Calculated properties

formula & symmetry & functional & bulk modulus [GPa] & measured \\
\hline
K2GeP2 & Ibam & r²SCAN+rVV10 & 28 & - \\
zirconium titanate (ZrTiO4) & C2/c & DFT (r2SCAN) & 224 & ZrTiO4 (columbite-type (alpha-PbO2), disordered cations, Pbcn): bulk modulus = 144 GPa (ceramic, 300 K, high-pressure x-ray diffraction) \\
MgPdTeO6 & P321 & DFT (r2SCAN) & 158 & - \\
Hf2BBi2 & P-3m1 & DFT (r2SCAN) & 43 & - \\
K2SbAsF10 & P1 & r²SCAN+rVV10 & 20 & - \\
Li2TiTaAl4 & P4/mmm & DFT (r2SCAN) & 84 & - \\
Na2MnPt3 & R-3m & DFT (r2SCAN) & 107 & - \\
Gd2YO3ClF2 & P4/nmm & r²SCAN+rVV10 & 110 & - \\
YBO3 & R-3c & r²SCAN+rVV10 & 151 & YBO3 (monoclinic pseudo-vaterite, C2/c): bulk modulus = 164 GPa (high-pressure powder XRD) \\
FeGa & Pnma & DFT (r2SCAN) & 123 & - \\
MgAl2SiO6 & R3 & r²SCAN+rVV10 & 244 & - \\
BaSrSiO4 & P212121 & DFT (r2SCAN) & 87 & - \\
Ac3GeTe2 & I4/mmm & r²SCAN+rVV10 & 54 & - \\
Ca3CeAgV3O13 & P-1 & r²SCAN+U & 85 & - \\
TiTa2Fe2CoAs3 & Imm2 & DFT (r2SCAN) & 199 & - \\
NiCu2 & Immm & DFT (r2SCAN) & 186 & - \\